First-principles data

At the hybrid DFT (HSE06) level, Na7Lu8AgS16 in R-3m (no spin) shows a volume of 21.7 Å³ per atom.
At the r²SCAN+rVV10 level, LaRhSn2 in Cmcm shows a volume of 24.6 Å³ per atom.
At the r²SCAN+rVV10 level, YGaBr in P-3m1 shows a volume of 25.7 Å³ per atom.
According to r²SCAN+rVV10, Heusler Cu2ZrAl has a volume of 14.8 Å³ per atom.
At the r²SCAN+rVV10 level, orthorhombic OsB2 shows a volume of 9.1 Å³ per atom. Measurements on OsB2 (Pmmn) find a volume of 9.14 Å³/atom (diffraction).
According to r²SCAN+rVV10, CaIr2Ge2 in I4/mmm has a volume of 17.7 Å³ per atom.
At the hybrid DFT (HSE06) level, Na7Lu8AuS16 in Cm (no spin) shows a volume of 22.1 Å³ per atom.
At the r²SCAN+rVV10 level, BaAlSiH in P3m1 shows a volume of 21.0 Å³ per atom.
At the r²SCAN+rVV10 level, LaSiBr in P-3m1 shows a volume of 27.5 Å³ per atom.
According to DFT (r2SCAN), Zn16S15I in I-43m (no spin) has a volume of 20.4 Å³ per atom.
According to DFT (r2SCAN), LiPtIn2 in Fm-3m has a volume of 17.5 Å³ per atom.
At the r²SCAN+rVV10 level, RuB2 in Pmmn shows a volume of 8.9 Å³ per atom. When RuB2 (Pmmn) is measured, the volume is 8.97 Å³/atom (diffraction).